According to r2SCAN+rVV10, MoSSe [P-6m2, #187] has a theoretical band gap of 0.73 eV. In the lab, MoSSe (P3m1) shows an optical gap of 1.78 eV (film, 1 layer, 0 K, photoluminescence of the neutral exciton).